Simulation summary

Mg3Zn3Se5Te (space group P3m1, trigonal) | DFT (PBEsol) | volume per atom: 25 Å^3/atom
Au2CuGa (space group P4/mmm), on the lattice of Pt2CuGa | hybrid DFT (HSE06) | D(E) averaged from about 0.2 eV below to about 0.2 eV above EF: 0.221 states/eV per atom | mean magnitude of the group velocity on the Fermi surface: 13.57 10⁵ m/s
Ti3Co3RuAl (space group C2221, orthorhombic) | CHGNet 0.3.0 (machine-learned potential) | volume per atom: 13 Å^3/atom
Ca2RuBiO6 (space group Fm-3m, cubic) | DFT (r2SCAN) | theoretical VBM–CBM gap: 0.2 eV
Fe5Al (space group C2/m), spins ferromagnetic | DFT (r2SCAN) (remark: doubtful) | volume per atom: 12 Å^3/atom
Mg2HfBiO6 (space group R3, rhombohedral), ε_biax = +2.4% in the (0001) plane | TASK | theoretical VBM–CBM gap: 0.0 eV
LuInS3 (space group Cmc21, orthorhombic) | DFT (LDA) | theoretical Eg (direct): 1.639 eV
SrO2 (space group Pnma, orthorhombic) | PET-OMat-S (machine-learned potential) | volume per atom: 18 Å^3/atom; vs experiment: SrO2 (I4/mmm): volume 13.76 Å³/atom (diffraction)